Computed values

At the HSE06 level, beta-silicon nitride (P6_3/m, hexagonal) shows a theoretical energy gap of 5.8 eV. Experimentally, Si3N4 (amorphous) has a band gap of 5.0 eV (298 K).

At the PET-OMAD-S (machine-learned potential) level, fluorite-type CoSi2 (Fm-3m) (+0.5% uniaxial strain along [111]) (remark: without LO-TO splitting) shows a highest-frequency Γ mode without LO–TO splitting of 339 cm^-1.

According to HSE03, Ga2Si2O7 (Fd-3m, cubic) (under 6 GPa) has a theoretical energy gap of 3.3 eV.

According to LDA, KAgBrI (R3m, rhombohedral) has a volume of 29 Å³/atom.

According to PBEsol, Mg2CdZnO4 (P4/mmm) has a Voigt–Reuss–Hill shear modulus of 79.34 GPa, an E_Hill of 204.0 GPa, a second-order elastic constant C11 of 247.9 GPa, a second-order elastic constant C12 of 115.5 GPa and a second-order elastic constant C13 of 112.5 GPa.

At the LDA level, Ag3Cu3Sn2 (Pmm2, orthorhombic) (-1.5% (001) biaxial strain) shows a volume of 16 Å³/atom.

According to r²SCAN+rVV10, B11 ZrAg (P4/nmm, tetragonal) has an electronic DOS in a window of about ±0.2 eV centered on the Fermi energy of 0.542 states/eV per atom and a mean carrier speed at the Fermi energy of 4.848 10⁵ m/s.

According to PBEsol, L11 CuPt (R-3m, rhombohedral) has a mean carrier speed at the Fermi energy of 7.465 10⁵ m/s.

At the PBEsol level, HfZr2WC4 (Cm, monoclinic) (under uniaxial strain of +1% in the [001] direction, other dimensions fixed) shows an electronic DOS in a window of about ±0.2 eV centered on the Fermi energy of 0.299 states/eV per atom, a total energy per atom referenced to zero strain of 1.776 meV per atom and a σ_uniaxial (tensile > 0) of 5.195 GPa.

At the PET-OMat-S (machine-learned potential) level, ordered Hg0.5Zn0.5Te0.25Se0.75 (Fmm2, orthorhombic) shows a volume of 28 Å³/atom.

According to PBEsol, hcp niobium metal (P6_3/mmc, hexagonal) has an electronic DOS in a window of about ±0.2 eV centered on the Fermi energy of 1.404 states/eV per atom.

According to RPBE, MoAl (Cmmm) has a volume of 16 Å³/atom.

At the PBEsol level, FeNbO4 (iron orthoniobate) (Cmmm, orthorhombic) shows an E_f of -2.1 eV per atom.

According to r2SCAN, In2AlPAs2 (Imm2, orthorhombic) has a hole effective mass (harmonic mean over directions) of 0.176 m0.

According to PET-OMAD-S (machine-learned potential), BaNaAl8 (Cmmm) has a Voigt–Reuss–Hill shear modulus of 25.09 GPa, an E_Hill of 64.20 GPa, a Poisson's ratio (Voigt–Reuss–Hill average) of 0.279, a polycrystalline longitudinal elastic wave velocity v_l of 5.382 km s⁻¹, a polycrystalline transverse sound velocity of 2.979 km s⁻¹ and a Debye temperature derived from elastic moduli of 352.1 K.

At the MACE-MPA-0 (machine-learned potential) level, GeBi2Sb2Se7 (P-3m1) (remark: doubtful: it includes the strain energy of another functional's geometry) shows an E_f of -0.3 eV per atom.

At the PBE level, HfSSe (R3m) (-1% uniaxial strain along [1-100]) (remark: doubtful: the gap is so narrow that the bands may be inverted) shows an effective mass of electrons of 0.26 m0.

According to GW (G0W0@LDA), antifluorite potassium monoxide (Fm-3m, cubic) has a theoretical energy gap of 3.5 eV.

According to PBEsol, LaScO3 (C2/m) (-0.5% biaxial strain in the (100) plane) has a volume of 16 Å³/atom. Measurements on unstrained LaScO3 (Pnma) find a volume of 13.31 Å³/atom (diffraction).

At the PBEsol level, Fe2CoPdNi4 (Pmmm, orthorhombic) (-0.75% strain applied along the [010] axis) shows a volume of 11 Å³/atom.

At the PBE level, InCu7O4 (P2/m, monoclinic) (+1.5% (100) biaxial strain) shows a longest Cu bond length in the first coordination shell of 1.898 Å and an ε_zz (z normal to the (100) plane) of -2.511 %.

According to PBEsol, HfZr2N3 (C2/c) has a theoretical energy gap of 0.0 eV.

According to PBE, Ba2FeTaO6 (barium iron tantalate) (P4/mmm, tetragonal) (remark: not the ground state) has a volume of 14 Å³/atom.

At the HSE06@PBE level, NaLaZr2O6 (Imm2, orthorhombic) shows a theoretical energy gap of 5.6 eV.

According to PBE, Li2BiNbO6 (R3) (-2% biaxial strain in the (10-10) plane) has a volume of 11 Å³/atom.

At the LDA level, Sn2C3 (R3m, rhombohedral) (remark: doubtful: it includes the strain energy of another functional's geometry) shows an E_f of 1.2 eV per atom.

According to PBEsol, CrAu4 (I4/m, tetragonal) has a magnetic moment per atom of 0.8 Bohr magnetons per atom.

According to PBEsol, Ba2Sb (I4/mmm, tetragonal) has a theoretical energy gap of 0.0 eV.

According to PBEsol, TaNbC2 (P-6m2) (at 20 GPa) has a volume of 12 Å³/atom.

At the SevenNet-0+D3(BJ) (machine-learned potential) level, Lu2AsPO8 (I-4m2, tetragonal) shows a lowest optical-branch frequency at the BZ center (negative for an imaginary mode) of 93.93 cm^-1.

According to PBEsol, HfTiGe2Si2 (C2) has a unit cell dimension a of 4.994 Å, a lattice constant b of 8.526 Å, a c-axis lattice parameter of 5.058 Å, a ρ_calc of 7.583 g/cc, an average distance from each atom to its closest neighbor of 2.617 Å and an angle between the a and c axes of the conventional cell of 119.5 degrees.

According to HSE06, ordered In0.5Al0.5As0.5Sb0.5 (R3m, rhombohedral) has a theoretical smallest valence-to-conduction band gap at the same k-point of 0.765 eV.